compound; symmetry; measured; theory; remark; ΔEf [eV per atom]
Sn2S2SeTe; P3m1; -; vdW-DF-cx; doubtful: it includes the strain energy of another functional's geometry; -0.4
Si3C2Ge; P3m1; -; PET-OMAD-S (machine-learned potential); -; 0.0
cubic BiAlO3; -; -; TPSS; doubtful: it includes the strain energy of another functional's geometry; -2.2
tetragonal WO3; P4/nmm; WO3 (P21/c): formation enthalpy -842.9 kJ/mol; PW91; doubtful: it includes the strain energy of another functional's geometry; -2.2
sillimanite (Al2SiO5); Pnma; formation enthalpy -2586.4 kJ/mol, or -3.3507 eV/atom (sillimanite, 298 K); rSCAN; doubtful: it includes the strain energy of another functional's geometry; -3.3
Au4GaSb; R3; -; PET-OMat-S (machine-learned potential); -; 0.0
SnZnS2; P-6m2; -; DFT (LDA); -; -0.5
LaBiAl2O6; P42/mcm; -; PBE+D3(BJ); doubtful: it includes the strain energy of another functional's geometry; -2.7
CdHgTe2; P3m1; -; PW91; doubtful: it includes the strain energy of another functional's geometry; -0.3
Al8As7P; Pmm2; -; PET-OMat-S (machine-learned potential); -; -0.5
Sr3Hf2PbO9; P-3m1; -; SevenNet-0 (machine-learned potential); -; -2.8
Ba2SrSn3O9; Cmmm; -; DFT-PBEsol; -; -2.3
VMnB2; Amm2; -; PET-OMat-S (machine-learned potential); -; -0.6
HgSO4; F-43m; HgSO4 (Pmn21): formation enthalpy -704.17 kJ/mol (298 K); r²SCAN+rVV10; -; -0.9
ZnSnO2; P4/nmm; -; SevenNet-l3i5+D3(BJ) (machine-learned potential); -; -1.2
Hg2BiBr; R3m; -; PBE+D3(BJ); -; -0.1